orthorhombic CaCoF<sub>5</sub> (space group No. 71)
functional: LDA+U
net moment: 0.0 μB/atom

B2 plutonium telluride
functional: LDA (VWN)
net moment: 2.9 μB/atom

orthorhombic FrCsMnF<sub>5</sub> (space group No. 47), cell parameters taken from FrRbMnF<sub>5</sub>
functional: DFT (r2SCAN)
net moment: 0.0 μB/atom

orthorhombic Co<sub>6</sub>Sn<sub>5</sub>Al (space group No. 65), AFM stacking of FM (001) layers
functional: r²SCAN+rVV10
net moment: 0.0 μB/atom

tetragonal Co<sub>4</sub>Si (space group No. 87), up-up-down spin configuration
functional: DFT-PBEsol
remark: doubtful
net moment: 0.1 μB/atom

monoclinic Ni<sub>2</sub>AgCu<sub>5</sub> (space group No. 12), +3% strain along [001], no Poisson relaxation
functional: hybrid DFT (HSE06)
net moment: 0.2 μB/atom

tetragonal Ca<sub>2</sub>MnO<sub>4</sub> (dicalcium manganate) (space group No. 139)
functional: r²SCAN+SOC
remark: not the ground state
net moment: 0.4 μB/atom

IrCo (space group Pm-3m)
functional: DFT-PBEsol
remark: not the ground state
net moment: 0.8 μB/atom

Mn2Co4SiGe (space group P4/mmm)
functional: DFT-PBEsol
net moment: 1.2 μB/atom

monoclinic FeCoPdNi (space group No. 10), +1% (001) biaxial strain, out-of-plane dimension fixed
functional: WC
net moment: 1.4 μB/atom
expt.: unstrained Fe0.25Co0.25Ni0.25Pd0.25 (alloy, Fm-3m): saturation moment per atom = 1.478 μB (magnetization isotherm at 50 K)

CoNiFeCu (space group Pmm2), +3% biaxial strain in the (001) plane
functional: DFT-PBEsol
net moment: 1.2 μB/atom

monoclinic GdS<sub>2</sub> (gadolinium disulfide) (space group No. 14)
functional: DFT-PBEsol
net moment: 2.3 μB/atom

tetragonal CrZn (space group No. 129), spiral order, spins rotating in 90° steps
functional: DFT-PBEsol
net moment: 0.0 μB/atom

trigonal Eu<sub>3</sub>Si<sub>6</sub>N<sub>4</sub>O<sub>9</sub> (space group No. 143)
functional: PBE+U
net moment: 1.0 μB/atom

tetragonal Ni<sub>4</sub>Si (space group No. 129)
functional: GAM
net moment: 0.1 μB/atom

rutile VO2 (space group P42/mnm), +2.25% shear strain between [110] and [001]
functional: DFT-PBEsol
net moment: 0.3 μB/atom

HMnOBr (space group Pmc21), on the lattice of HMnOCl
functional: DFT (r2SCAN)
net moment: 0.0 μB/atom

monoclinic Mn<sub>5</sub>Ge<sub>2</sub> (space group No. 15)
functional: hybrid DFT (HSE06)
net moment: 2.7 μB/atom
expt.: Mn5Ge2 (κ, low-temperature phase): saturation moment per atom = 0.14 μB (100 K, N-type ferrimagnet, compensation point 395 K)

RhCo4Ga5 (space group P4/mmm), +1% uniaxial strain along [001]
functional: DFT-PBEsol
net moment: 0.1 μB/atom

orthorhombic MnFe<sub>3</sub>Co<sub>2</sub>Pd<sub>4</sub> (space group No. 25)
functional: DFT (r2SCAN)
net moment: 1.8 μB/atom

orthorhombic DyCoAl<sub>2</sub> (space group No. 63)
functional: DFT-PBEsol
net moment: 1.2 μB/atom

CsCl-type cobalt monosilicide (space group No. 221)
functional: r²SCAN+SOC
net moment: 0.5 μB/atom

Cs2ReCl6 (space group Fm-3m)
functional: DFT (LDA)
net moment: 0.3 μB/atom

orthorhombic Mn<sub>5</sub>FeCo<sub>6</sub> (space group No. 65)
functional: mBEEF
net moment: 2.2 μB/atom